GaYGe(11-20) surface (space group P3m1), 8.2 Å film
functional: HISS
remark: doubtful: it includes the strain energy of another functional's geometry
specific surface energy: 0.96 J m-2

hexagonal La2O3, substitutional Br on the O site (4-fold site), 1 in 27
functional: r²SCAN+D3(BJ)-ATM
calculated widest band gap in the vicinity of the Fermi level: 3.832 eV
calculated occupied-unoccupied gap: 0.000 eV
observed: undoped La2O3 (P-3m1): band gap 6.0 eV (approximate)

Ir2CaSiGe (space group P4/nmm)
functional: GGA-PBEsol
density of states within about 0.2 eV of the Fermi energy: 0.479 states/eV per atom
Hill-averaged shear modulus G_H: 46.66 GPa
Young's modulus (Voigt–Reuss–Hill average): 127.6 GPa
elastic stiffness c11: 206.8 GPa
elastic stiffness c12: 142.4 GPa
elastic stiffness c13: 130.6 GPa

BiAu2Mg(110) surface (space group P4/mmm), 4.8 Å film
functional: HSE12s
density of states within about 0.2 eV of the Fermi energy: 0.397 states/eV per atom

B6P5As (space group Cm)
functional: HSE
calculated widest band gap in the vicinity of the Fermi level: 1.902 eV
calculated occupied-unoccupied gap: 1.902 eV

Zr4O (space group R-3), neutral O monovacancy (site 2 of 2), 30-atom cell
functional: TM
density of states within about 0.4 eV of the Fermi energy: 0.741 states/eV per atom

Ti4P3 (space group I-43d)
functional: DFT-LDA
density of states within about 0.4 eV of the Fermi energy: 0.712 states/eV per atom

Fe3Pt (space group I4/mmm)
functional: PBEsol+DMFT
largest local d moment surviving at long times in the paramagnet: 2.007 μB
largest instantaneous d-electron local moment: 2.509 μB

In2Sc6O(111) surface (space group Fm-3m), 5.1 Å film
functional: r²SCAN+D3(BJ)
density of states within about 0.2 eV of the Fermi energy: 1.218 states/eV per atom

AgNbHf, (100) thin film, about 8 Å thick
functional: vdW-DF-cx
density of states within about 0.2 eV of the Fermi energy: 0.824 states/eV per atom

SnNi2Zr (space group P6_3/mmc)
functional: PET-OMat-S (machine-learned potential)
V/N: 16.1 Å³/atom
observed: SnNi2Zr (Fm-3m): volume 15.45 Å³/atom (diffraction)

Ga3Co2 (space group P-3m1), neutral Ga on the Co site, 30-atom cell, Ga-rich
functional: HSE
remark: doubtful: it includes the strain energy of another functional's geometry
defect formation enthalpy ΔH_f: -0.80 eV

In3Tm(111) surface (space group Pm-3m), 5.3 Å film
functional: GGA-PBEsol
density of states within about 0.2 eV of the Fermi energy: 2.595 states/eV per atom
spin polarisation near the Fermi level: -76.16 %
largest local spin magnetic moment μ_spin: 1.244 μB

NbLaBa2O6 (space group C2/m), substitutional Ag on the Nb site, 1 in 4
functional: MACE-MPA-0 (machine-learned potential)
substitution energy: 11.04 eV

Pd2AgSn (space group Fm-3m), (110) surface, 4.5 Å film
functional: GGA-PBEsol
calculated energy gap: 0.00 eV

NbZr2HfN4(110) surface (space group P4/mmm), 6.7 Å film
functional: HSE03
vacuum work function: 2.16 eV

Zn8SeTe7 (space group P3m1), neutral Zn vacancy (site 3 of 8), 48-atom cell
functional: r²SCAN
average nearest-neighbor outward relaxation at the defect site: -0.102 Å
maximum atomic displacement in the host lattice: 0.124 Å

GaNi2La2(100) surface (space group C2/c), 13.6 Å film
functional: BEEF-vdW
vacuum work function: 2.60 eV

IrSr3N3(0001) surface (space group P6_3/m), 10.5 Å film
functional: SG4
vacuum work function: 2.68 eV

Ga2Ni2Ca(100) surface (space group P4/nmm), 8.2 Å film
functional: r²SCAN
average nearest-neighbor distance: 2.446 Å
separation of the film's two opposite outermost atomic planes: 6.336 Å
shortest interatomic distance d_min: 2.284 Å

Pd4Ti (space group I4/m)
functional: GGA-PBEsol
V/N: 14.6 Å³/atom

Ir8Fe3(100) surface (space group C2/m), 4.1 Å film
functional: PET-OMat-S (machine-learned potential)
specific surface energy: 2.87 J m-2

NiIrSe4 (space group C2/m), substitutional Te on the Se site (next to 2 Ir and 1 Ni), 1 in 24
functional: rev-vdW-DF2
density of states within about 0.4 eV of the Fermi energy: 0.468 states/eV per atom

Ge3Si(001) surface (space group P2_1/m), 13.0 Å film, hydrogen-capped
functional: r²SCAN
calculated energy gap: 0.78 eV

Cd2MgSTeSe (space group C2/c)
functional: PET-OMat-S (machine-learned potential)
formation energy per atom: -0.62 eV/atom

ZrNi2Si (space group P63/mmc)
functional: r²SCAN+rVV10
density of states within about 0.2 eV of the Fermi energy: 0.691 states/eV per atom

Cu7Ge (space group Fm-3m), substitutional Bi on the Ge site, 1 in 4
functional: BLYP
remark: doubtful: it includes the strain energy of another functional's geometry
substitution energy: 1.21 eV

Pt12WMo2 (space group I4/m)
functional: PET-MAD-S 1.6 (machine-learned potential)
Hill-averaged shear modulus G_H: 108.8 GPa
Young's modulus (Voigt–Reuss–Hill average): 285.0 GPa
elastic stiffness c11: 372.8 GPa
elastic stiffness c12: 175.6 GPa
elastic stiffness c13: 199.1 GPa
elastic stiffness c33: 353.8 GPa

MgSrSi (space group Pnma), substitutional Sc on the Sr site, 1 in 16
functional: HSE
remark: doubtful
net spin magnetic moment per cell: 1 μB

Y2Mg3SiGe (space group P-1)
functional: GGA-PBEsol
formation energy per atom: -0.51 eV/atom

InMgF5 (space group C2/c), substitutional Pb on the In site, 1 in 4
functional: rVV10
net spin magnetic moment per cell: 1 μB
largest local spin magnetic moment μ_spin: 0.337 μB

Sc8Se (space group P-62m), neutral Sc monovacancy (12-fold site), 27-atom cell
functional: r²SCAN
density of states within about 0.4 eV of the Fermi energy: 1.084 states/eV per atom